Suzuki-type Li6MgBr8: theory against experiment

### Lattice constant a
| source | value | notes |
|---|---|---|
| GGA-PBEsol | 10.84 Å | calculated |
| expt. | 10.98 Å | single crystal, single-crystal X-ray diffraction |